DFT results

BaLi2SiO4 in I-42m, tetragonal
functional: DD-r²SCANH
calculated band gap: 8.10 eV

CrK2Cl2Br2 in I4/mmm, tetragonal
functional: SCAN
volume: 28.4 Å³ per atom

Ti4Ir3 in R-3
functional: HSE06
density of states within about 0.4 eV of the Fermi level: 0.707 states/eV per atom

BaTiO3 in Amm2
functional: PBEsol+U
mean electronic relative permittivity: 5.592
long-wavelength refractive index (mean over directions): 2.365
measured: refractive index 2.395 (orthorhombic, at 589 nm, least principal value); BaTiO3 (tetragonal perovskite, P4mm): electronic permittivity 5.3 (single crystal, ellipsometry)

Mn2CuGa in P4/mmm
functional: TM
volume: 12.5 Å³ per atom

NbSrF6 in Fm-3m, cubic, -2.4% strain applied along the [110] axis
functional: PET-OMat-S (machine-learned potential)
volume: 21.9 Å³ per atom

ErP in P6_3/mmc, hexagonal
functional: PBEsol
remark: doubtful
largest spin moment on one atom: 2.700 μB
measured: ErP (NaCl type): ordered moment 5.7 μB (for Er, low temperature, neutron diffraction)

Al3Co6MoHf2 in P4/mmm, tetragonal
functional: PBEsol
spin polarisation near the Fermi level: 1.95 %

rock salt TaC in Fm-3m, cubic
functional: BLYP
density of states within about 0.2 eV of the Fermi level: 0.334 states/eV per atom
mean Fermi velocity: 9.118 10⁵ m/s

PuFe3B2 in P6/mmm
functional: MACE-MPA-0 (machine-learned potential)
volume: 11.1 Å³ per atom

K2Cs4SbP in P-6m2, hexagonal, -1% strain applied along the [0001] axis
functional: PBEsol
remark: doubtful: the gap is so narrow that the bands may be inverted
mean electron mass: 0.16 electron masses

Au4YLa3Si4 in C2/m, monoclinic
functional: r2SCAN
density of states within about 0.4 eV of the Fermi level: 0.448 states/eV per atom